{"compound": "orthorhombic tridymite (silica)", "space_group": "C222_1, orthorhombic", "system": "ε_biax = +2% in the (001) plane", "method": "non-SCC DFTB (tight binding)", "remark": "without LO-TO splitting", "highest phonon wavenumber at q = 0 (without LO–TO splitting) [1/cm]": 1242, "observed": "unstrained SiO2 (rutile (stishovite), P42/mnm): highest zone-centre phonon 967 cm⁻¹ (Raman scattering)"}
{"compound": "Al4NiIr2Mn", "space_group": "Cmmm, orthorhombic", "system": "in the MnCo2NiAl4 lattice", "method": "DFT-PBE", "theoretical band-gap energy [eV]": 0.00}
{"compound": "hcp copper", "system": "ε_biax = -2.4% in the (11-20) plane", "method": "GFN1-xTB (tight binding)", "lowest zone-center optical phonon frequency (negative if imaginary) [1/cm]": 70.78}
{"compound": "Ti3Se2O4", "space_group": "C2", "method": "PBE0", "theoretical lowest direct band-gap energy E_dir [eV]": 3.070}